crystal  symmetry  system  method  remark  cell volume per atom [Å³ per atom]  measured
cubic Au-Rh compound Au$_{7}$Rh  Fm$\bar{3}$m, #225  -  DFT-PBEsol  -  16.5  -
trigonal scandium zirconium nitride (ScZrN)  P3m1, #156  -  optB88-vdW  -  16.2  -
monoclinic zirconium tungsten tin sulfide (ZrWSn$_{2}$S$_{8}$)  C2/m, #12  -  DFT-r2SCAN  -  23.6  -
Cs4RbCuO2Te  P4/mmm  -  SevenNet-0 (machine-learned potential)  -  37.7  -
W3Se2Te4  P3m1  -  rVV10  -  25.4  -
Au2CdSiSeTe3  Cm  -  DFT-r2SCAN  -  29.3  -
cubic barium zirconium titanium oxide (Ba$_{2}$ZrTiO$_{6}$)  Fm$\bar{3}$m, #225  ε_[111] = +0.75%, uniaxial  TM  -  13.8  -
orthorhombic Zr$_{3}$TaCN$_{3}$  Amm2, #38  -  DFT-PBEsol  -  11.6  -
monoclinic calcium lead tin oxide (Ca$_{2}$PbSnO$_{6}$)  P2$_{1}$/c, #14  -  DFT-HSE06  -  12.9  -
orthorhombic Nb-W compound Nb$_{5}$W  Cmmm, #65  -  DFT-r2SCAN  -  17.6  -
L21 Fe2MnGa  Fm-3m  -  DFT-PBEsol  not the ground state  11.0  -
trigonal calcium indium sulfide (Ca$_{2}$In$_{2}$S$_{5}$)  P$\bar{3}$m1, #164  (0001) in-plane biaxial strain of +1.6%  PET-MAD-S 1.6+D3(BJ) (machine-learned potential)  -  25.3  -
orthorhombic Hf-Cu compound HfCu  Pmma, #51  -  DFT-r2SCAN  -  16.6  -
rhombohedral magnesium calcium oxide (MgCaO$_{2}$)  R$\bar{3}$m, #166  (0001) in-plane biaxial strain of -1.6%  DFT-r2SCAN  -  11.2  -
HfFeIrIn  F-43m  -  MACE-MPA-0 (machine-learned potential)  -  16.5  -
Co3Nb2O8  P-1  -  SevenNet-l3i5 (machine-learned potential)  -  11.5  -
tetragonal Sc-Zr-Pd compound ScZrPd$_{6}$  P4/mmm, #123  -  r²SCAN+SOC  -  15.8  -
rhombohedral Zn$_{5}$S$_{3}$Se$_{2}$  R$\bar{3}$m, #166  -  WC  -  16.7  -
rhombohedral Ga$_{3}$B$_{2}$As$_{4}$Sb  R3m, #160  -  DFT-r2SCAN  -  20.2  -
InGa3N4  R3m  -  DFT (LDA)  -  12.2  -
tetragonal InGa$_{2}$P$_{2}$As  I$\bar{4}$m2, #119  -  DFT-r2SCAN  -  22.8  -
tetragonal barium silver silicide (BaAgSi$_{3}$)  I4mm, #107  -  DFT-r2SCAN  -  21.0  -
trigonal Ti$_{2}$Si$_{3}$C$_{5}$  P3m1, #156  -  DFT-PBEsol  -  11.3  -
orthorhombic Pb$_{3}$O$_{4}$ (red lead)  Pbam, #55  (100) in-plane biaxial strain of +0.75%  DFT (LDA)  -  16.0  unstrained Pb3O4 (P42/mbc): volume 18.20 Å³/atom (293 K, diffraction)